How well do first-principles methods describe C9H3Cl2NO2S (C2/c)?

Volume
- lab: 13.11 Å³/atom (120 K, diffraction)
- calculated, HSE06+D3: 13.51 Å³/atom
- calculated, PET-OMAD-S+D3(BJ) (machine-learned potential): 12.51 Å³/atom
- calculated, r²SCAN+D4: 13 Å³/atom
- calculated, HSE06+D3(BJ): 13.11 Å³/atom
- calculated, r²SCAN+rVV10: 12.69 Å³/atom
- calculated, r²SCAN+D3(BJ): 12.92 Å³/atom
- calculated, rVV10: 12.75 Å³/atom